Simulation summary

zinc blende boron monophosphide (F-43m, cubic) was studied in DFT (PBEsol), where its B<sub>0</sub> equals 169 GPa. Experiment gives it a bulk modulus of 179 GPa (cubic zinc-blende, single crystal, 300 K, single-crystal synchrotron XRD in diamond anvil cell).
hexagonal Ni<sub>3</sub>Ce<sub>7</sub> (P6<sub>3</sub>mc, hexagonal) was studied in PET-OMat, Reuss's bound at 300 K, on a structure that the potential relaxed and DFT didn't, where its B<sub>0</sub> equals 43 GPa. When it is measured, the bulk modulus is 24.6 GPa (298 K, isothermal).
wurtzite zinc(II) sulfide was studied in RPBE, where its B<sub>0</sub> equals 62 GPa. As measured, it has a bulk modulus of 76.4 GPa (single crystal).
Within HSE06+D3, B2 nickel monoaluminide is found to have a B<sub>0</sub> of 191 GPa. In experiments on it, the bulk modulus is 166 GPa.
rock salt strontium monotelluride was studied in vdW-DF3-opt2, where its B<sub>0</sub> equals 36 GPa. Measurements on it find a bulk modulus of 39.5 GPa (powder).
Within optB88-vdW, kagome-staircase nickel orthovanadate is found to have a B<sub>0</sub> of 136 GPa. Experiment gives Ni3V2O8 (Cmce) a bulk modulus of 143 GPa (powder, high-pressure X-ray diffraction to 7.6 GPa).
cubic Laves phase lanthanum dialuminide was studied in vdW-DF-cx, where its B<sub>0</sub> equals 72 GPa. Experimentally, LaAl2 (Fd-3m) has a bulk modulus of 69 GPa.
FeCr2O4 (Fd-3m) was studied in optB88-vdW, where its B<sub>0</sub> equals 184 GPa. In experiments on it, the bulk modulus is 203.7 GPa (298 K, adiabatic).
cubic barium boride (BaB<sub>6</sub>) (Pm-3m, cubic) was studied in DFT (LDA), where its B<sub>0</sub> equals 159 GPa.
Within PBE0, cubic strontium dinitrate (Sr(NO<sub>3</sub>)<sub>2</sub>) (Pa-3, cubic) is found to have a B<sub>0</sub> of 31 GPa. Experiment gives it a bulk modulus of 33.7 GPa (at 293 K).
crednerite MnCuO<sub>2</sub> was studied in rev-vdW-DF2, where its B<sub>0</sub> equals 116 GPa. Experiment gives MnCuO2 (C2/m) a bulk modulus of 116 GPa (monoclinic distorted delafossite, powder, synchrotron XRD in diamond anvil cell).
Within BEEF-vdW, Bi4Si3O12 (I-43d) is found to have a B<sub>0</sub> of 53 GPa.
Within r2SCAN0, ReB4 (P63/mmc) is found to have a B<sub>0</sub> of 343 GPa.
Within PBEsol, Reuss's bound at 300 K, on the crystal relaxed again in that, B3 beryllium telluride is found to have a B<sub>0</sub> of 58 GPa. Experimentally, BeTe (F-43m) has a bulk modulus of 66.8 GPa (zinc blende (B3), powder, 300 K).
rock salt potassium iodide was studied in vdW-DF-cx, where its B<sub>0</sub> equals 11 GPa. Experimentally, it has a bulk modulus of 11.7 GPa (NaCl structure, 298 K, adiabatic).
Within RPBE, orthorhombic zinc monoantimonide (Pbca, orthorhombic) is found to have a B<sub>0</sub> of 41 GPa. In experiments on it, the bulk modulus is 54.75 GPa (single crystal, 300 K, Hill average of ultrasonic elastic constants).
Within revPBE, reedmergnerite (NaSi<sub>3</sub>BO<sub>8</sub>) is found to have a B<sub>0</sub> of 63 GPa. When it is measured, the bulk modulus is 69 GPa (reedmergnerite, single crystal, high-pressure X-ray diffraction).
rock salt rubidium fluoride was studied in HSE06+D3, where its B<sub>0</sub> equals 32 GPa. When it is measured, the bulk modulus is 26.2 GPa.
Within revTPSS, Reuss's bound, as under hydrostatic pressure, BiMn2O5 (Pbam) is found to have a B<sub>0</sub> of 145 GPa. In the lab, it shows a bulk modulus of 138 GPa (synchrotron powder XRD in diamond anvil cell).
niobium iron antimonide half-Heusler was studied in BEEF-vdW, where its B<sub>0</sub> equals 161 GPa.
rutile titania (P4<sub>2</sub>/mnm, tetragonal) was studied in r2SCANh, where its B<sub>0</sub> equals 244 GPa. Experimentally, it has a bulk modulus of 210.6 GPa (rutile, 298 K, Reuss value from single-crystal elastic constants).
hematite (iron sesquioxide) was studied in BLYP, where its B<sub>0</sub> equals 158 GPa. In the lab, it shows a bulk modulus of 225 GPa (hematite (corundum), 298 K, isothermal, K' fixed at 4).
Within DFT (r2SCAN), tetragonal germanium oxide is found to have a B<sub>0</sub> of 250 GPa. Measurements on it find a bulk modulus of 259 GPa (tetragonal).
antifluorite dimagnesium silicide was studied in vdW-DF2, where its B<sub>0</sub> equals 50 GPa. As measured, it has a bulk modulus of 55 GPa.
Within hybrid DFT (HSE06), skutterudite rhodium triantimonide is found to have a B<sub>0</sub> of 102 GPa. In experiments on it, the bulk modulus is 95 GPa (skutterudite).
Within r2SCAN, Reuss's bound, as under hydrostatic pressure, orthorhombic barium manganese tetrafluoride (BaMnF<sub>4</sub>) (Cmc2<sub>1</sub>, orthorhombic) is found to have a B<sub>0</sub> of 54 GPa.
Within DFT (r2SCAN), C15 V<sub>2</sub>Ta (Fd-3m, cubic) is found to have a B<sub>0</sub> of 206 GPa. In the lab, it shows a bulk modulus of 194 GPa (resonant ultrasound spectroscopy).
skutterudite Ru<sub>4</sub>LaP<sub>12</sub> was studied in PBE+D3, where its B<sub>0</sub> equals 177 GPa. In the lab, Ru4LaP12 (Im-3) shows a bulk modulus of 172 GPa (filled skutterudite).
Within rev-vdW-DF2, beta-sodium tetrahydroborate (P4<sub>2</sub>/nmc, tetragonal) is found to have a B<sub>0</sub> of 21 GPa. In the lab, NaBH4 (P42/nmc) shows a bulk modulus of 22.2 GPa (tetragonal).
Within rVV10, NZP-type RbTi<sub>2</sub>P<sub>3</sub>O<sub>12</sub> is found to have a B<sub>0</sub> of 116 GPa. When it is measured, the bulk modulus is 104 GPa (R-3c, single crystal, high-pressure single-crystal XRD).
Within hybrid DFT (HSE06), alpha-tungsten monocarbide is found to have a B<sub>0</sub> of 427 GPa. Experiment gives it a bulk modulus of 439 GPa (hexagonal).
Within MS2, hexagonal lutetium manganite (LuMnO<sub>3</sub>) (P6<sub>3</sub>cm, hexagonal) is found to have a B<sub>0</sub> of 178 GPa.